First-principles data

Compound, Space group, Case, Functional, Atomic volume [Å^3/atom], experiment
F6 Ni1 Ru1, #149, -, PBEsol, 11.5, -
trippkeite (copper(II) metaarsenite), -, +1.5% (110) biaxial strain, rev-vdW-DF2, 15.3, unstrained CuAs2O4 (P42/mbc): volume 14.65 Å³/atom (diffraction)